DFT results

GaAl5N6 (space group Cm, No. 8), neutral Al self-interstitial, 36-atom supercell, elemental reference states
functional: PBE
formation energy: 8.0 eV

ordered Si0.5Ge0.5O2 (space group C222_1, No. 20)
functional: MACE-MPA-0+D3(BJ) (machine-learned potential)
energy of mixing from SiO2 and GeO2 in the P41212 structure: 10.63 meV/atom

TaMoS2Se2 (space group Cm), sheet, 1 layer
functional: PBE+D3(BJ)
cleavage energy: 0.6 J/m2

TiO2, (001) thin film, ca. 9 Å thick, outermost oxygen exchanged for sulfur
functional: PW91
electron affinity: 5.2 eV

InAl2BSb4 (space group R3m, No. 160), (11-20) slab, 6.3 Å thin film
functional: LDA
work function: 4.6 eV

In6TeSe2S3 (space group Cm, No. 8), nanosheet, 1 layer thick
functional: PBE+D3(BJ)
formation energy: -0.4 eV/atom

ordered Sn0.5Si0.25Ge0.25O2 (space group Immm, No. 71), neutral vacancy on the O sublattice (next to 1 Ge, 1 Si and 1 Sn), 24-atom supercell, elemental reference states
functional: SevenNet-l3i5 (machine-learned potential)
formation energy: 3.5 eV

beta-RuP4 (space group P-1), (001) surface, 11.7 Å film
functional: PBEsol
remark: doubtful: it includes the strain energy of another functional's geometry
surface energy: 1.7 J/m2

ordered In0.5Ga0.5S0.5Se0.5 (space group R3m, No. 160), nanosheet, 2L
functional: PBE+D3(BJ)
cleavage energy: 0.3 J/m2

LaMnSi (space group P4/nmm, No. 129), (100) slab, 8.0 Å thin film
functional: PBE
work function: 2.9 eV
measured: LaMnSi (P4/nmm): work function = 3.2 eV

In2GaAs2Sb (space group P3m1), Te substituting for As (next to 4 In), 1 in 8
functional: RPBE+D3
remark: doubtful: it includes the strain energy of another functional's geometry
substitution energy: 0.1 eV

ordered Zr1.5Ti0.5N (space group Amm2, No. 38), (010) slab, 15.4 Å thin film
functional: PBE
density of states within about 0.2 eV of the Fermi level: 0.778 states/eV per atom

ordered Sn0.25Ge0.75 (space group R3m, No. 160), Sb replacing Ge (next to 4 Ge), +0.5% (0001) biaxial strain ({111} of the parent cubic lattice), 1 out of 21 replaced
functional: MS2
density of states within about 0.4 eV of the Fermi level: 0.140 states/eV per atom

ordered LiCl0.6Br0.4 (space group R-3m, No. 166)
functional: PET-MAD-S 1.6+D3(BJ) (machine-learned potential)
volume: 18 Å³/atom

r-BN (space group R3m), sheet, 1 layer
functional: vdW-DF-C09
theoretical smallest direct gap: 4.554 eV
measured: BN (hexagonal (layered), P63/mmc): smallest direct gap = 6.42 eV (film, 300 K, photocurrent excitation spectroscopy)

ordered Hg0.5Zn0.5S0.5Se0.5 (space group P3m1, No. 156), (11-20) slab, 4.0 Å thin film
functional: PBEsol
electron affinity: 3.8 eV

ordered Mo0.5W0.5N (space group P-6m2, No. 187), (11-20) slab, 4.3 Å thin film
functional: r2SCAN
work function: 4.3 eV

tetragonal WSi2 (space group I4/mmm), (110) surface, 11.3 Å film
functional: PBEsol
surface energy: 2.5 J/m2

marcasite-type RuAs2 (space group Pnnm, No. 58), (010) slab, 12.3 Å thin film
functional: HSE06
theoretical smallest direct gap: 1.086 eV

Ga5Al2PAs6 (space group Cm, No. 8), Sn replacing Al (site 2 of 2), 1 of 6 replaced
functional: r²SCAN+rVV10
remark: doubtful: it includes the strain energy of another functional's geometry
substitution energy: 2.2 eV

ordered InSb0.75As0.25 (space group P-43m, No. 215), neutral As-on-In antisite, simulation box of 32 atoms
functional: LDA
remark: doubtful
net spin moment of the cell: 0.000 μB

Cu6AsPS8 (space group Pm, No. 6)
functional: PBE
density: 4.215 g/cm³
mean distance to the nearest neighbour: 2.231 Å
lattice constant a: 6.151 Å
lattice constant b: 7.405 Å
lattice constant c: 6.432 Å
β of the conventional cell: 90.01 °

ScInO3 (space group R-3, No. 148), (0001) slab, 14.2 Å thin film
functional: r2SCAN
electron affinity: 2.9 eV

CuAu-ordered In0.5Ga0.5P, Si replacing P, 1 of 16 replaced
functional: LDA
remark: doubtful: it includes the strain energy of another functional's geometry
substitution energy: 1.6 eV

NbO2 (space group P63/mmc), sheet, 2 layers
functional: PBE
work function: 7.5 eV

ordered Sc0.6Al0.4N (space group C2/m, No. 12), (100) slab, 4.4 Å thin film
functional: r2SCAN
mean distance to the nearest neighbour: 1.949 Å
distance between the film's outermost nuclei: 3.199 Å
shortest distance between two atoms: 1.823 Å

Na3PaF8 (space group I4/mmm, No. 139), Ba replacing Na (site 1 of 2), 1 of 6 replaced
functional: PBEsol
lattice constant a: 5.680 Å
lattice constant c: 10.95 Å
mean distance from the doped site to its 8 nearest neighbours: 2.567 Å
change in volume per atom: 9.272 %

rutile HfO2 (space group P42/mnm), (001) surface, 9.6 Å film
functional: RPBE
electron affinity: 1.5 eV
measured: HfO2 (phase not stated): electron affinity = 2.5 eV

B2NP (space group R3m, No. 160)
functional: HSE06@PBE
theoretical widest gap near the Fermi level: 1.199 eV
theoretical gap between filled and empty levels: 1.199 eV

CaH2O2 (space group P-3m1)
functional: HSE06@PBE
theoretical band gap: 6.1 eV

FeB4 (space group Pnnm, No. 58), Co replacing Fe, 1 of 8 replaced
functional: PBE
lattice constant a: 4.536 Å
lattice constant b: 5.286 Å
lattice constant c: 2.995 Å
mean distance from the doped site to its 12 nearest neighbours: 2.152 Å
change in volume per atom: 0.048 %

YTe (space group P6_3/mmc, No. 194), (11-20) slab, 10.6 Å thin film
functional: PBE+D2
work function: 3.1 eV